crystal & space group & case & measured & functional & atomic volume [Å3/atom] \\
\hline
trigonal GeSi$_{3}$ & No. 156 & under uniaxial strain of -1% in the [0001] direction & - & DFT-PBEsol & 20.4 \\
tetragonal Ga$_{2}$PN & No. 115 & - & - & DFT (LDA) & 15.4 \\
tetragonal WMoGe$_{4}$ & No. 123 & - & - & DFT-PBE & 15.6 \\
zinc-blende InP & F-43m & -2% uniaxial strain along [111] & unstrained InP (F-43m): volume 25.27 Å³/atom (diffraction) & DFT-PBEsol & 25.1 \\
zinc-blende mercury telluride & - & under 2 GPa & HgTe (F-43m) at ambient pressure: volume 33.70 Å³/atom (diffraction) & SCAN & 32.7 \\
orthorhombic RuW$_{2}$MoC$_{4}$ & No. 25 & - & - & DFT-PBEsol & 10.1 \\
tetragonal CdHgSe$_{2}$ & No. 115 & - & - & DFT-PBEsol & 28.6 \\
Al3P2Sb & Imm2 & - & - & PET-MAD-S 1.6 (machine-learned potential) & 23.2 \\
Ag2HgI4 & P-42m & - & volume 36.41 Å³/atom (diffraction) & GFN1-xTB (tight binding) & 38.4 \\
cubic AgCuAl & No. 216 & - & - & EAM (force field) & 17.5 \\
GaSb (gallium antimonide) & - & - & - & DFT (LDA) & 27.6 \\
wurtzite GaN & P63mc & -1% uniaxial strain along [0001] & unstrained GaN (P63mc): volume 11.52 Å³/atom (diffraction) & PET-OMAD-S (machine-learned potential) & 11.3 \\
orthorhombic K$_{2}$CuP & No. 63 & - & - & DFT (LDA) & 23.8 \\
cubic ZnO (zinc oxide) & No. 216 & under biaxial strain of +3% in the (111) plane & unstrained ZnO (P63mc): volume 11.80 Å³/atom (diffraction) & PET-OMat-S (machine-learned potential) & 12.9 \\
Au & Fm-3m & - & volume 16.96 Å³/atom (diffraction) & DFT-PBE & 18.2 \\
rhombohedral Al$_{2}$NP & No. 160 & - & - & DFT-PBEsol & 15.0 \\
B1 calcium selenide & - & - & - & PET-OMAD-S (machine-learned potential) & 25.3 \\
cubic Ta (tantalum) & No. 229 & - & volume 18.01 Å³/atom (diffraction) & DFT-PBE & 18.3 \\
rock-salt hafnium nitride & No. 225 & - & volume 11.53 Å³/atom (diffraction) & DFT-r2SCAN & 11.6 \\
tetragonal Sr$_{2}$SO & No. 123 & - & - & DFT-PBEsol & 22.3 \\
antifluorite lithium telluride & No. 225 & under 1.5 GPa & Li2Te (Fm-3m) at ambient pressure: volume 22.93 Å³/atom (diffraction) & PET-OMat-S (machine-learned potential) & 21.8 \\
rutile GeO2 & P42/mnm & -1.5% biaxial strain in the (001) plane & unstrained GeO2 (P42/mnm): volume 9.20 Å³/atom (diffraction) & DFT-PBEsol & 9.3 \\
calcium carbide-I & No. 139 & under uniaxial strain of -3% in the [110] direction & unstrained CaC2 (P-1): volume 16.32 Å³/atom (diffraction) & DFT-PBEsol & 15.0 \\
fluorite cadmium fluoride & - & under uniaxial strain of -1% in the [001] direction & unstrained CdF2 (Fm-3m): volume 13.03 Å³/atom (diffraction) & DFT-PBEsol & 12.9 \\